First-principles data

compound	symmetry	case	functional	result
Fe4Re3WP4	Pmc2_1	H interstitial defect	r2SCAN	interstitial hydrogen binding energy -1.11 eV; volume change on inserting one H atom 2.8 Å3; change in total magnetization of the cell upon insertion of one H atom 0.00 μ_B
Mo7VHg8O32	P2	-	r2SCAN	E_f -1.56 eV atom⁻¹
MoWO6	P2_1/c	-	r2SCAN+U	modulus of rigidity (G) 46 GPa; modulus of elasticity in tension 100 GPa
Ca6KCsGe2As2	P2/m	-	r2SCAN	K_0 20 GPa
WAcN3	P4mm	-	HSE06	E_f -0.98 eV atom⁻¹
Rb2TeO3	P21/c	-	r2SCAN+rVV10	electron effective mass for density of states calculations 3.70 mₑ; m*_DOS,h 5.99 mₑ; minimum energy separation to the next conduction band for states near the CBM 0.00 eV; lightest principal electron mass 1.24 mₑ; largest principal value of the conduction-band effective mass tensor 4.74 mₑ; energy separation between the CBM and the opposite-spin conduction band edge 0.00 eV
beryllium fluoride	C2/m	-	r2SCAN+rVV10	total magnetic moment per atom 0.00 μ_B/atom
KTl3Bi2O2(BO3)2	P1	-	r2SCAN	density 7.00 g/cc; signed distance to the hull of all other phases (positive above) 56 meV atom⁻¹; atomisation energy per atom 4.52 eV atom⁻¹
Co4Zr2Sc10N	P-1	no spin	r2SCAN	E_f -0.36 eV atom⁻¹
Lu3Sb5O12	I-43m	-	r2SCAN	E_f -2.38 eV atom⁻¹
(001) Ti2NiS4 surface	P2/m	slab: large	r2SCAN	energy of hydrogen adsorption with the regularized-restored SCAN (r²SCAN) functional -0.12 eV; OH adsorption energy (r2SCAN) -0.77 eV; difference in adsorption energy (H minus OH) at the r2SCAN level 0.65 eV
Mo8PdBa23O48	P4/m	-	r2SCANh	E_f -2.72 eV atom⁻¹
HfMgAs2	R-3m	pH: 7	a Pourbaix diagram (r2SCAN, with tabulated energies of ions and oxides)	aqueous decomposition free energy ΔG_pbx at 0 V and pH 7 1.82 eV atom⁻¹; mole fraction of constituent elements other than O and H leached or evolved as gas at 0 V, pH 7 25 %; PBR based on oxygen-containing solid products (pH 7, 0 V) 0.4
Cd2Ca4As2Te3	P-3m1	neutral missing Te atom, Te-rich	r2SCAN+rVV10	defect formation energy 4.53 eV
Zn7MgO8	P3m1	neutral missing O atom	HSE06	change in net spin moment caused by a single vacancy 0.00 μ_B
(2-1-12) Ga6AuAg2Li3O12 surface	P-31m	-	r2SCAN	E_surf 0.87 J m⁻²